orthorhombic magnesium silicon arsenide (space group Pna21) was studied in PBE, where its mean electron mass equals 0.12 electron masses.
Within LDA, orthorhombic HfSn3O8 (space group Cmmm) is found to have a theoretical band gap of 1.79 eV.
CdAs2O6 (space group P-31m) (+3% biaxial strain in the (0001) plane, other dimensions held) was studied in HSE06+D3(BJ), where its theoretical smallest direct gap equals 3.498 eV.
MgZnO2 (space group P3m1) (+1.6% biaxial strain in the (0001) plane) was studied in PBE, where its mean electron mass equals 0.27 electron masses.
Within rev-vdW-DF2, MnI2 (space group C2/m) (-0.8% uniaxial strain along [010]) is found to have a volume of 32.5 Å³ per atom.
orthorhombic TiSi2C3 (space group Cmc21) was studied in PBEsol, where its lowest optical phonon at the zone centre (negative if imaginary) equals 212.2 cm⁻¹.
When unstrained SiO2 (P6222) is measured, the volume is 13.23 Å³/atom (diffraction). Within Tersoff (force field), SiO2 (space group P6222) (+0.8% biaxial strain in the (11-20) plane) is found to have a volume of 14.4 Å³ per atom.
orthorhombic Te3MoO12 (space group Cmmm) was studied in LDA, where its volume equals 13.3 Å³ per atom.
When Cd2ZnSe3 (alloy, P63mc) is measured, the band gap is 1.99 eV (295 K, photoluminescence). Within HSE06@PBE, Cd2ZnSe3 (space group P3m1) is found to have a theoretical smallest direct gap of 1.517 eV.
Within r2SCAN, a sheet of Hf3VSe8 (remark: doubtful) is found to have a work function of 5.46 eV.
Within PET-OMat-S (machine-learned potential), hexagonal Hf6BSn2 (space group P-62m) is found to have a lowest optical phonon at the zone centre (negative if imaginary) of 75.26 cm⁻¹.
orthorhombic V2SiO5 (space group Cmc21) was studied in PBE+U, where its net moment equals 0.00 μB per atom.
Within PET-OMat-S (machine-learned potential), tetragonal BaLi2SnSe4 (space group P-42c) is found to have an energy of formation of -1.03 eV per atom.
cubic TaNbCo4 (space group F-43m) (ferromagnetic order) was studied in AM05, where its theoretical band gap equals 0.00 eV.
copper ((110) in-plane biaxial strain of +3%, no out-of-plane cell relaxation) was studied in GFN1-xTB (tight binding), where its energy relative to the unstrained cell equals 11.07 meV/atom and its mean in-plane stress, positive in tension equals 3.931 GPa.
trigonal HgZn3S4 (space group P3m1) (+0.75% (0001) biaxial strain) was studied in PET-OMat-S (machine-learned potential), where its volume equals 22.0 Å³ per atom.